HSE06@PBE gives CdTe a calculated lowest direct bandgap of 1.280 eV. Experimentally, CdTe (F-43m) has a band gap of 1.43 eV (zincblende, 298 K). PBEsol gives CdZnO2 in P3m1 (+3% biaxial strain in the (0001) plane) a volume of 14 A^3/atom. LDA predicts that CuNbO<sub>3</sub> in #167 (-3.6% uniaxial strain along [1-100]) has a volume of 11 A^3/atom. In experiments on unstrained CuNbO3 (C2/m), the volume is 13.54 Å³/atom (diffraction). PET-OMAD-S (machine-learned potential) predicts that Sn<sub>2</sub>Ge<sub>3</sub>SiN<sub>8</sub> in #8 has a volume of 11 A^3/atom. HSE06 gives PbZrO<sub>3</sub> in #38 a calculated VBM–CBM gap of 3.7 eV. PBE0@PBE predicts that Ga4P3As in Amm2 has a calculated VBM–CBM gap of 2.6 eV. Experimentally, GaP0.75As0.25 (alloy, F-43m) has a band gap of 2.12 eV (300 K, indirect, single-crystal epitaxial film, optical measurement). PBE predicts that ordered Ge<sub>0.75</sub>Si<sub>0.25</sub> in #156 has a formation energy of 0.0 eV per atom. PBE gives 19H-SiC in P3m1 (remark: doubtful: it includes the strain energy of another functional's geometry) a formation energy of -0.3 eV per atom. Measurements on SiC (3C, F-43m) find a formation enthalpy of -62.7 kJ/mol (298 K). PBEsol predicts that Pb<sub>2</sub>O<sub>3</sub> in #14 (+3.6% uniaxial strain along [100], other dimensions held) has a conduction-band effective mass of 1.34 mₑ. WC gives NbSiC<sub>2</sub> in #156 (+2% biaxial strain in the (0001) plane) a mean density of states in a window of roughly ±0.2 eV centred on E<sub>F</sub> of 0.315 states/eV per atom. SevenNet-0 (machine-learned potential) predicts that PdPtSe<sub>2</sub> in #164 has a volume of 19 A^3/atom. PET-OMAD-S (machine-learned potential) predicts that Zn3SnTe4 in P4/mmm has an elastic modulus C<sub>44</sub> of 11.45 GPa, a VRH Poisson's ratio of 0.339, a polycrystalline P-wave velocity of 3.459 km s⁻¹, a v<sub>t</sub> (polycrystal) of 1.706 km s⁻¹ and an elastic-constant Debye temperature T<sub>D</sub> of 195.6 K. HSE06 gives Zr3GeO8 in Amm2 a calculated lowest direct bandgap of 4.117 eV. PBE predicts that InGaPSb in P3m1 has a softest optical mode frequency at q = 0 (negative if unstable) of 39.49 1/cm. r2SCAN predicts that Nb<sub>5</sub>MoC<sub>3</sub>As<sub>3</sub> in #156 has a calculated VBM–CBM gap of 0.0 eV. r2SCAN predicts that Mg<sub>3</sub>Sb<sub>2</sub>P<sub>4</sub> in #215 has a softest optical mode frequency at q = 0 (negative if unstable) of 84.30 1/cm.